Y₃Ir₂Ga₂Sb₂ (C2/m), +0.5% uniaxial strain along [001] by DFT (PBEsol) -> mean atomic volume 20.4 Å^3/atom
RuSi2 (Fm-3m), on the lattice of CoSi2 by PET-OMat-S (machine-learned potential) (remark: without LO-TO splitting) -> highest Γ-point phonon frequency 396 cm^-1
iron orthovanadate-II by PET-OMat-S (machine-learned potential) -> mean atomic volume 12.4 Å^3/atom; vs observed: volume = 11.86 Å³/atom (diffraction)
HfZr (P-6m2), -1.5% biaxial strain in the (0001) plane by PET-OMAD-S (machine-learned potential) -> strain-induced change in total energy 4.803 meV atom⁻¹, mean biaxial stress (tension positive) -2.333 GPa
Hf₃Si₃N₈ (P31c) by DFT (PBEsol) -> CBM effective mass 1.61 m0
SrPbTi₂O₆ (Imm2), +3% uniaxial strain along [001], other dimensions held by DFT (PBE) -> CBM effective mass 0.95 m0
In₂GaPSb₂ (P3m1) by PBE+D3(BJ) -> ΔHf -0.09 eV atom⁻¹
vanadium oxymonochloride (VOCl), 2D slab, -1.2% biaxial strain in its plane by DFT-LDA -> E_vac − EF 5.26 eV
B2 RuAl (Pm-3m), +2.4% biaxial strain in the (001) plane by MACE-MPA-0 (machine-learned potential) -> strain-induced change in total energy 18.58 meV atom⁻¹, mean biaxial stress (tension positive) 8.725 GPa
OsPAs (Pmn2₁), at 6 GPa by DFT (PBE) (remark: doubtful) -> mean electronic dielectric constant ε∞ 18.90, directionally averaged long-wavelength refractive index 4.347
Sb4SSe5, sheet by rVV10 -> electron affinity (EA) 4.93 eV
Fe₄CoPt₂Ni (R3m) by MACE-MPA-0 (machine-learned potential) -> mean atomic volume 13.1 Å^3/atom